[r²SCAN] monoclinic LuCu5S4 in C2/c: energy of formation = -0.72 eV/atom
[r²SCAN] orthorhombic LiYSiO4 in Cmcm: volume = 11.8 Å³/atom
[r²SCAN] hexagonal YPtSn in P-62m: density = 10.30 g/cm³, cohesive energy = 5.54 eV/atom, states at Fermi level = 0.30 per eV per atom
[r²SCAN+U] MnO2 in P-3m1: density = 5.17 g/cm³, energy above competing phases = 76 meV/atom; vs measured: MnO2 (β, P42/mnm): density = 5.03 g/cm³
[r²SCAN] orthorhombic CaAu2O3 in Pccm: density = 9.31 g/cm³, cohesive energy = 4.00 eV/atom, states at Fermi level = 0.07 per eV per atom
[r²SCAN+D4] monoclinic (H3O)H3SCl2 in Pm: density = 1.63 g/cm³
[GGA-PBE] hexagonal VFe6Ge6 in P6/mmm: density = 7.83 g/cm³, energy above competing phases = 33 meV/atom, cohesive energy = 4.53 eV/atom, states at Fermi level = 0.44 per eV per atom
[HSE] orthorhombic sodium metatantalate in Cmcm: energy of formation = -2.65 eV/atom; vs measured: NaTaO3 (orthorhombic perovskite, Pnma): formation enthalpy = -2.856 eV/atom (powder, 298 K, oxide melt solution calorimetry with thermochemical cycle)
[r²SCAN] trigonal CuIrS3 in P3m1: bulk modulus = 128 GPa
[r²SCAN+rVV10] tetragonal KCoI4 in P4/nbm: computed band gap = 0.22 eV
[r²SCAN+rVV10] TlCuHgTeSe in Pnma: density = 8.44 g/cm³, energy above competing phases = 73 meV/atom, cohesive energy = 2.68 eV/atom
[r²SCAN+U] monoclinic Rb7V2Cl11 in C2/m: density = 3.10 g/cm³, energy above competing phases = 45 meV/atom
[GGA-PBEsol] cubic Nb4Fe7Ge6 in Im-3m: density = 8.92 g/cm³, states at Fermi level = 0.51 per eV per atom
[the free ion's multiplets] NaEuBO3 in C2/m: free f ion's effective moment at 300 K = 7.9 μB
[r²SCAN] L12 Cu3Al in Pm-3m: energy of formation = -0.19 eV/atom; vs measured: Cu3Al (phase not stated): formation enthalpy = -16.8 kcal/mol (298 K)
[r²SCAN+rVV10] monoclinic manganese trihydroxide in Cc: lead of parallel spins over the best other order = 28 meV per magnetic atom
[r²SCAN+rVV10] tetragonal Li3I2Cl in I-4m2: volume = 27.5 Å³/atom
[r²SCAN] trigonal CoNiAs2 in P-3m1: shear modulus = 64 GPa, Young's modulus = 170 GPa
[GGA-PBE] CoCl2 in R-3m: volume = 24.3 Å³/atom; vs measured: volume = 21.09 Å³/atom (diffraction)
[r²SCAN+rVV10] cubic Cs3BiSe3 in P2_13: volume = 41.8 Å³/atom
[r²SCAN] trigonal NaSnSb in P3m1: density = 4.54 g/cm³, energy above competing phases = 15 meV/atom, cohesive energy = 2.58 eV/atom
[r²SCAN] BaMgF4 in Cmc21: shear modulus = 34 GPa, Young's modulus = 86 GPa; vs measured: shear modulus = 33.18 GPa (orthorhombic, 293 K, Hill average of measured single-crystal constants, ultrasonic pulse)
[r²SCAN] hexagonal AuInS2 in P6_3/mmc: volume = 23.8 Å³/atom
[r²SCANh] monoclinic Ag5Cu3S4 in P2/m: net moment = 0.00 μB/atom